Simulation summary

| Formula | Space group | System | Method | Result | experiment |
|---|---|---|---|---|---|
| HfZr2VN4 | Cm, #8 | - | r²SCAN | magnetic moment 0.00 μB/atom | - |
| wurtzite-stannite Cu2ZnSnS4 | - | - | HSE06 | electron band mass 0.19 m0 | - |
| Mg3WN4 | C2/m, #12 | +1% biaxial strain in (001), no Poisson relaxation | MACE-MPA-0 (machine-learned potential) | elastic strain energy 1.496 meV atom⁻¹; average of the two in-plane principal stresses (tension taken as positive) 1.842 GPa | - |
| Co3RuNi4Si4 | P-1, #2 | - | PBEsol | calculated band gap 0.00 eV | - |
| Au3Cu2 | R-3m, #166 | using the Pd3Cu2 cell parameters | WC | near-Fermi-level density of states (DOS, window half-width ≈ 0.2 eV) 0.286 states/eV per atom | - |
| LiRuO3 | R3c | - | PBEsol | average volume per atom 9.4 Å³/atom | - |
| rock-salt YS | Fm-3m, #225 | - | PET-OMat-S (machine-learned potential) | VRH shear modulus G 27.66 GPa; E_VRH 75.44 GPa; C11 216.4 GPa; C12 30.32 GPa; C44 8.33 GPa; VRH Poisson's ratio 0.364 | shear modulus 48.9 GPa (from the elastic constants, on a single crystal), Young's modulus 125.5 GPa (single crystal, isotropic average of ultrasonic single-crystal elastic constants), C11 250 GPa, C12 20 GPa, C44 30 GPa, Poisson's ratio 0.284 (NaCl type, polycrystal) |
| K3MoSe4 | I-43m, #217 | - | v2-sregTM | magnetic moment 0.12 μB/atom | - |